| compound | space group | system | theory | volume [Å³ per atom] | measured |
|---|---|---|---|---|---|
| AlVO4 | F-43m | at 3 GPa | DFT (r2SCAN) | 20.4 | - |
| tetragonal Li₃Te₂ | P4mm | - | DFT (r2SCAN) | 24.6 | - |
| L12 NbIr₃ | - | at 2 GPa | DFT (PBEsol) | 14.5 | NbIr3 (Pm-3m) at ambient pressure: volume 14.72 Å³/atom (diffraction) |
| tetragonal Sr₂SeH₂ | I4/mmm | - | PET-OMat-S (machine-learned potential) | 20.5 | - |
| trigonal PtNiCuAl₃ | P3m1 | [1-100] axis strained uniaxially by +2.4% | MACE-MPA-0 (machine-learned potential) | 13.3 | - |
| Ba2SnPbO6 | C2/m | +2% uniaxial strain along [100] | hybrid DFT (HSE06) | 14.9 | - |
| triclinic AgAuN₄Te₂ | P-1 | - | rVV10 | 26.4 | - |
| orthorhombic HfZrN | Cmmm | - | DFT (PBEsol) | 15.4 | - |
| orthorhombic RuIn₂ | Fddd | - | PET-OMAD-S (machine-learned potential) | 18.0 | - |
| monoclinic In₂BNP₂ | Cm | - | DFT (PBEsol) | 16.8 | - |
| rhombohedral MgGeN₂ | R-3m | [11-20] axis strained uniaxially by +0.5% | PBEsol+D3 | 9.5 | - |
| ZrMo2N3 | R32 | - | r²SCAN+D3(BJ)-ATM | 10.5 | - |
| MgHgZnSe3 | P3m1 | - | DFT (PBEsol) | 25.7 | - |
| rhombohedral Na₂SrPbBr₆ | R3 | - | DFT (r2SCAN) | 33.6 | - |
| hexagonal Sc₃AgGa₅ | P-62m | - | r²SCAN+D3(BJ) | 17.5 | - |
| orthorhombic Cs₂Ag₂TiS₄ | C222 | - | rSCAN | 28.2 | Cs2Ag2TiS4 (P42/mcm): volume 27.35 Å³/atom (153 K, diffraction) |
| wolframite-type ScTaO₄ | P2/c | - | MS-PBEl | 12.0 | - |
| cubic BeCd₃Se₄ | P-43m | - | hybrid DFT (HSE06) | 25.5 | - |
| orthorhombic HgCd₃Se₂Te₂ | Amm2 | - | DFT (PBEsol) | 31.2 | - |
| orthorhombic KNa₂P | Pmmn | +0.75% equibiaxial strain in (001) | DFT (r2SCAN) | 28.1 | - |
| trigonal NbSnSSe₃ | P3m1 | - | rVV10 | 23.7 | - |
| tetragonal NaCu₂PSe₄ | I-42m | - | DFT (PBEsol) | 21.9 | - |
| tetragonal ZrAu₂Ga | I4/mmm | - | PET-OMAD-S (machine-learned potential) | 17.7 | - |
| tetragonal Au₂In₃Sn | P-4m2 | - | DFT (PBEsol) | 23.7 | - |
| trigonal Cd₂ZnTe₃ | P3m1 | - | DFT (r2SCAN) | 33.0 | - |
| tetragonal ScTiInAl | I4/mmm | - | DFT (r2SCAN) | 19.3 | - |
| tetragonal CsZnTlF₄ | I4mm | [001] axis strained uniaxially by +3% | r²SCAN+SOC | 18.6 | - |
| B19 TiAu | Pmma | - | PET-OMat-S (machine-learned potential) | 17.1 | TiAu (Pm-3m): volume 17.23 Å³/atom (diffraction) |
| trigonal Ru₅Ge | P-3m1 | - | DFT (PBEsol) | 13.7 | - |
| Pd7Sn | Fm-3m | - | DFT (PBEsol) | 15.1 | - |
| hexagonal Zr₃PtCu₂Al₃ | P-62m | - | MACE-MPA-0 (machine-learned potential) | 17.3 | - |
| rhombohedral MgZrO₃ | R-3c | - | r²SCAN+D3(BJ) | 11.9 | - |